{"formula": "BiSbSe3", "sg": "Pnma", "case": "(100) surface, 17.4 Å film", "xc": "optB86b-vdW", "ionisation energy [eV]": 5.47}
{"formula": "ordered ZnS0.6Se0.2Te0.2", "sg": "Imm2, orthorhombic", "case": "(010) slab, 3.9 Å thick layer", "xc": "DFT-PBEsol", "ionisation energy [eV]": 5.11}
{"formula": "ZnSiPAs", "sg": "Cc", "case": "(010) surface, 7.7 Å film", "xc": "HSE06@PBE", "ionisation energy [eV]": 5.73}
{"formula": "Li2VO3", "sg": "Cc", "case": "(010) surface, 8.5 Å film", "xc": "DFT-r2SCAN", "ionisation energy [eV]": 4.88}
{"formula": "ordered In0.4Ga0.2Al0.4P", "sg": "R3m, rhombohedral", "case": "(11-20) slab, 6.0 Å thick layer", "xc": "DFT-PBEsol", "ionisation energy [eV]": 5.49}
{"formula": "GaTe", "case": "ultrathin sheet", "xc": "DFT-PBEsol", "ionisation energy [eV]": 5.35}
{"formula": "MgHf2O5", "sg": "Cmcm, orthorhombic", "case": "(001) slab, 10.5 Å thick layer", "xc": "DFT-PBE", "ionisation energy [eV]": 5.43}
{"formula": "SnGe", "sg": "R-3m", "case": "(0001) surface, 21.5 Å film, hydrogen-capped", "xc": "DFT (LDA)", "ionisation energy [eV]": 4.30}
{"formula": "LaYO3", "case": "(010) thin film, thickness: approx. 8 Å, indexing: ordered cell", "xc": "WC", "ionisation energy [eV]": 4.12}
{"formula": "AgO4I", "sg": "I-42m, tetragonal", "case": "(110) slab, 14.7 Å thick layer", "xc": "DFT-PBEsol", "ionisation energy [eV]": 6.73}
{"formula": "antifluorite K2Se", "case": "(111) slab, 12.9 Å thick layer", "xc": "DFT (LDA)", "ionisation energy [eV]": 3.61}
{"formula": "CsCd4P3", "sg": "R-3m, rhombohedral", "case": "(11-20) slab, 10.9 Å thick layer", "xc": "DFT-PBEsol", "ionisation energy [eV]": 4.01}
{"formula": "tetragonal ZrO2", "case": "(100) slab, 3.6 Å thick layer", "xc": "revPBE", "ionisation energy [eV]": 6.11}
{"formula": "alpha-quartz GeO2", "sg": "P3221, trigonal", "case": "(0001) slab, 9.5 Å thick layer", "xc": "DFT-PBEsol", "ionisation energy [eV]": 8.25}
{"formula": "Mg6SiSnGe", "sg": "Imm2, orthorhombic", "case": "(100) slab, 4.6 Å thick layer", "xc": "DFT-PBEsol", "ionisation energy [eV]": 3.86}
{"formula": "PbAl2HfO6", "sg": "P-3m1, trigonal", "case": "(11-20) slab, 5.2 Å thick layer", "xc": "DFT-PBE", "ionisation energy [eV]": 4.75}
{"formula": "wurtzite CdS", "case": "(11-20) slab, 4.1 Å thick layer", "xc": "PBEsol+D3(BJ)", "ionisation energy [eV]": 6.11, "experiment": "CdS (P63mc): ionisation energy = 7.26 eV (photoemission)"}
{"formula": "LiAgF2", "sg": "P63/mmc, hexagonal", "case": "(11-20) slab, 7.3 Å thick layer", "xc": "PBE+D4", "ionisation energy [eV]": 6.29}
{"formula": "PtS2", "case": "neutral S vacancy in a sheet, 36-atom simulation cell, biaxially strained in-plane by +2%", "xc": "DFT-HSE06", "remark": "doubtful", "ionisation energy [eV]": 6.11}
{"formula": "HfO2", "sg": "P42/nmc", "case": "(100) surface, 5.4 Å film", "xc": "DFT (LDA)", "ionisation energy [eV]": 5.12}
{"formula": "InGaP2", "sg": "P3m1", "case": "(11-20) surface, 8.0 Å film", "xc": "DFT-PBEsol", "ionisation energy [eV]": 5.43}
{"formula": "ZrGeO4", "sg": "I41/a", "case": "(001) surface, 5.3 Å film", "xc": "MS2", "ionisation energy [eV]": 7.53}
{"formula": "zinc-blende GaAs", "sg": "F-43m", "case": "(110) surface, 8.0 Å film", "xc": "DFT-r2SCAN", "ionisation energy [eV]": 5.24, "experiment": "ionisation energy = 5.4 eV (single crystal, (110) face, cleaved surface, photoelectric yield spectra)"}
{"formula": "SiSn", "sg": "Amm2", "case": "(010) surface, 15.0 Å film, hydrogen-capped", "xc": "r2SCAN+D3(BJ)", "ionisation energy [eV]": 4.14}